First-principles data

hcp Fe, (0001) surface, t$_{film}$ = 9.6 Å / r2SCAN meta-GGA (remark: doubtful) / calculated band gap E$_{g}$: 0.0 eV; vs measured: bulk Fe (Im-3m): band gap 0 eV (a metal, no gap)
BaScO$_{2}$I [C2/c], Se at the I position, on 1 of 6 sublattice sites / DFT (PBEsol) / net spin magnetization integrated over the cell: 1 μB
HfSiO$_{4}$ [Cmmm] / DFT (PBE) / enthalpy of formation: -2.8 eV/atom; vs measured: HfSiO4 (hafnon (zircon structure), I41/amd): formation enthalpy -2050.6 kJ/mol (298 K, drop solution calorimetry)
CuSn$_{3}$O$_{4}$ [Pmm2], free-standing 2D crystal, number of layers: 2 / PBE+D3+U / electronic density of states near the Fermi level (within about 0.2 eV): 0.227 states/eV per atom
PbMgSeTe [R3m], neutral Se vacancy, calculated in a cell of 28 atoms / DFT (PBEsol) / average outward relaxation of the first-neighbor shell around the defect: -0.019 Å / largest atomic shift in the host crystal: 0.347 Å
SnPbSi2Ge4 [Cm] / r2SCAN meta-GGA / Debye temperature from elastic wave velocities: 311.6 K
FeSi-type CoSi, (001) surface, t$_{film}$ = 4.4 Å / rSCAN / E$_{vac}$ − E$_{F}$: 4.7 eV; vs measured: CoSi (P213): work function 4.87 eV (polycrystal)
Ga$_{8}$Te$_{2}$Se$_{5}$S [P3m1], Br at the Te position (site 2 of 2), 16.7% Br doping / PBE+D3(BJ) / length of lattice vector a: 3.825 Å / cell length c: 32.07 Å / average bond length at the dopant site (3 nearest neighbors): 2.644 Å / volumetric strain based on volume per atom: -0.650 %